Simulation summary

compound, symmetry, case, theory, remark, result, experiment
NaH, Fm-3m, "+2.4% uniaxial strain along [001], other dimensions held", PBE+D3(BJ), without LO-TO splitting, highest Γ-point phonon frequency 570 cm-1, "unstrained NaH (Fm-3m): highest zone-centre phonon 500.3 cm⁻¹ (powder, zone-centre TO phonon)"
Mg6ZnSn, P4/mmm, -, SevenNet-0 (machine-learned potential), -, C44 6.32 GPa; isotropic Poisson ratio (VRH) 0.407; longitudinal sound velocity vl (polycrystalline) 4.015 km/s; vt (polycrystal) 1.589 km/s; Debye temperature (elastic) 192.4 K, -
Na3PS4, I-43m, +4.5% uniaxial strain along [111], DFT-PBEsol, without LO-TO splitting, highest Γ-point phonon frequency 520 cm-1, "unstrained Na3PS4 (P-421c): highest zone-centre phonon 570 cm⁻¹ (powder, 100 K, Raman)"
alumina, "R3̄, no. 148", uniaxial [0001] strain of +2%, PBE+D3(BJ), -, hole effective mass mh* harmonically averaged over directions 2.144 m_0; strain-induced change in total energy 3.561 meV per atom; σ_uniaxial (tensile > 0) 6.309 GPa, -